DFT results

Q: What does PBE+D3 give for alpha-bismuth selenide (at p = 3 GPa) (remark: without LO-TO splitting)?
A: The ω<sub>max</sub>(Γ) is 190 cm⁻¹.
As measured, Bi2Se3 (rhombohedral alpha, R-3m) at ambient pressure has a highest zone-centre phonon of 172 cm⁻¹ (single crystal, Raman spectroscopy).

Q: What does GW (G₀W₀@PBE) give for In<sub>2</sub>AlSb<sub>3</sub> (P3m1, no. 156) (uniaxial [11-20] strain of +2%) (remark: doubtful: the step to a band edge, which was taken from another method's bands, may not hold here)?
A: The computed electronic band gap is 0.81 eV.